| Compound | Space group | Case | Method | Remark | Result | lab value |
|---|---|---|---|---|---|---|
| orthorhombic TiCoNi2Al2 | #38 | - | EAM (force field) | - | lowest zone-center optical phonon frequency (negative if imaginary) -72.10 cm⁻¹ | - |
| cubic TiCrCo4 | #216 | Co_Ti^× center, supercell of 24 atoms | DFT-PBE | - | mean density of states in a window of roughly ±0.4 eV centred on EF 1.499 states/eV per atom; near-EF spin polarization -16.51 %; total spin moment ms of the cell 34.25 Bohr magnetons; maximum spin magnetic moment on a single atom 2.581 Bohr magnetons | - |
| HfSTe | P-1 | - | DFT (LDA) | - | mean density of states in a window of roughly ±0.4 eV centred on EF 0.123 states/eV per atom | - |
| rhombohedral ScAlO3 | #161 | - | DFT-PBEsol | - | elastic constant C13 100.6 GPa; elastic constant C33 254.5 GPa; elastic constant C44 103.6 GPa; νH 0.271; polycrystalline longitudinal sound velocity 8.967 km/s; speed of sound (shear waves, polycrystal) 5.025 km/s | ScAlO3 (Pnma): longitudinal speed of sound = 9.25 km/s (polycrystal, bulk density 4.15 g/cm3); ScAlO3 (perovskite, Pnma): transverse speed of sound = 5.72 km/s (isotropic aggregate) |
| orthorhombic ZrNiGe2 | #31 | (100) surface, 3.9 Å slab | vdW-DF-cx | doubtful: it includes the strain energy of another functional's geometry | γ_surf 1.53 J m-2 | - |
| monoclinic ordered FePS1.5Se1.5 | #8 | two-dimensional (2D) nanosheet, 1-layer-thick film | rVV10 | - | mean density of states in a window of roughly ±0.2 eV centred on EF 0.621 states/eV per atom; near-EF spin polarization -38.89 %; maximum spin magnetic moment on a single atom 3.250 Bohr magnetons | - |
| rhombohedral Cu3AgO2 | #166 | - | DFT-r2SCAN | - | harmonic average of the effective mass of holes over crystal directions 0.556 m_0; isotropic shear modulus μ (Hill approximation) 9.39 GPa; aggregate Young's modulus Y (VRH) 27.15 GPa; maximum phonon frequency at Γ (simulation cell) 638.7 cm⁻¹; νH 0.447; polycrystalline longitudinal sound velocity 3.870 km/s | - |
| trigonal YInAlN3 | #156 | Si_N center (next to 3 Al and 3 Y), substitution level 1/12 | DFT-PBE | doubtful: the moment doesn't fit the electron count, so bands are partly filled on this k-mesh | computed E_gap (HOMO-LUMO) 0.000 eV | - |
| hexagonal Cr3Te2Se | #187 | (11-20) surface, 7.6 Å slab | SevenNet-l3i5 (machine-learned potential) | - | γ_surf 0.34 J m-2 | - |
| orthorhombic Li2VAlO4 | #59 | (100) surface, 4.0 Å slab | PET-OMat-S (machine-learned potential) | - | γ_surf 0.54 J m-2 | - |
| orthorhombic ordered ZnSe0.5S0.25Te0.25 | #25 | - | Stillinger-Weber (force field) | - | incompressibility 83 GPa | - |
| α-quartz SiO2 | #154 | (0001) surface, 5.5 Å slab | RPBE+D3 | - | computed lowest direct band-gap energy E_dir 3.633 eV | bulk SiO2 (P42/mnm): optical gap = 8.75 eV (single crystal, 290 K, optical absorption threshold) |
| tetragonal RuPtNi4Si6 | #121 | - | DFT-r2SCAN | - | mean density of states in a window of roughly ±0.4 eV centred on EF 0.464 states/eV per atom | - |
| CuRu3 | Pm-3m | - | DFT-PBEsol | - | ΔHf 0.39 eV atom⁻¹ | - |
| monoclinic ordered In0.75Ga0.25N | #8 | - | PBEsol+D3(BJ) | doubtful: it includes the strain energy of another functional's geometry | ΔHf -0.30 eV atom⁻¹ | - |
| orthorhombic ZrTi2N3 | #71 | - | DFT-PBEsol | doubtful: it includes the strain energy of another functional's geometry | ΔHf -2.12 eV atom⁻¹ | - |